First-principles data

Formula, Space group, Functional, Remark, Highest Γ-point phonon frequency [cm^-1], lab value
MnWO4, P2/c, rev-vdW-DF2, without LO-TO splitting, 785, highest zone-centre phonon 885 cm⁻¹ (Raman scattering)
cubic BAs, F-43m, optB88-vdW, without LO-TO splitting, 674, "highest zone-centre phonon 698 cm⁻¹ (zinc blende, single crystal, 294 K, Raman spectroscopy)"
β-Nb3Br8, -, MS2, without LO-TO splitting, 307, "highest zone-centre phonon 310 cm⁻¹ (300 K, polarized Raman scattering)"
K3SbS4, Cmc21, vdW-DF2, without LO-TO splitting, 329, "highest zone-centre phonon 390 cm⁻¹ (powder, Raman)"
sylvanite AgAuTe4, -, "PET-OMat, harmonic, on a structure that the potential relaxed and DFT didn't", without LO-TO splitting, 160, "highest zone-centre phonon 158 cm⁻¹ (300 K, polarized Raman)"
Ba2YCu3O7, Pmmm, revPBE, without LO-TO splitting, 538, -
cubic GaAs, -, "PET-OMAD, harmonic, on a structure that the potential relaxed and DFT didn't", without LO-TO splitting, 255, highest zone-centre phonon 268.2 cm⁻¹ (far-infrared ellipsometry)
orthoferrite YFeO3, -, BLYP, without LO-TO splitting, 520, -
trigonal Li2ZrF6, -, "r²SCAN, harmonic", without LO-TO splitting, 579, -
1T-TiSe2, P-3m1, HSE06, without LO-TO splitting, 323, -
fluorite CdF2, Fm-3m, PBEsol, without LO-TO splitting, 301, "highest zone-centre phonon 315 cm⁻¹ (300 K, Raman scattering)"
Sc3CrO6, R-3, revPBE, without LO-TO splitting, 647, -
scheelite-type CaMoO4, -, r²SCAN+rVV10, without LO-TO splitting, 897, highest zone-centre phonon 879 cm⁻¹ (spontaneous Raman)
rock-salt SrS, Fm-3m, revPBE, without LO-TO splitting, 162, zone-centre TO phonon 185 cm⁻¹
KEuGeS4, P21, HSE06+D3, without LO-TO splitting, 436, -
Rb2ZrF6, P-3m1, optB88-vdW, without LO-TO splitting, 564, -
2H-AlN, -, rev-vdW-DF2, without LO-TO splitting, 715, "AlN (F-43m): highest zone-centre phonon 646 cm⁻¹ (film, infrared spectroscopic ellipsometry)"
chalcopyrite AgGaS2, I-42d, vdW-DF2, without LO-TO splitting, 304, highest zone-centre phonon 368.3 cm⁻¹ (E(TO) mode)
rock-salt NbC, Fm-3m, "PET-OMat, harmonic, on a structure that the potential relaxed and DFT didn't", without LO-TO splitting, 477, "zone-centre TO phonon 17 THz (zone-centre optical mode, TO and LO not distinguished)"
CoSb3 skutterudite, -, MS2, without LO-TO splitting, 283, "highest zone-centre phonon 275 cm⁻¹ (skutterudite, infrared-active Fu mode, far-infrared reflection)"
312 MAX phase Ti3GeC2, -, optB86b-vdW, without LO-TO splitting, 669, "highest zone-centre phonon 664 cm⁻¹ (highest Raman-active mode, A1g, Raman spectroscopy)"
bromellite (BeO), -, optB86b-vdW, without LO-TO splitting, 874, "highest zone-centre phonon 1097 cm⁻¹ (bromellite, Raman)"
anatase TiO2, -, r²SCAN+D3, without LO-TO splitting, 636, "highest zone-centre phonon 639 cm⁻¹ (anatase, powder, Raman)"
rock-salt LiBr, Fm-3m, rVV10, without LO-TO splitting, 158, "LiBr (Fm-3m): highest zone-centre phonon 171 cm⁻¹ (film, 295 K, far-infrared transmission minimum)"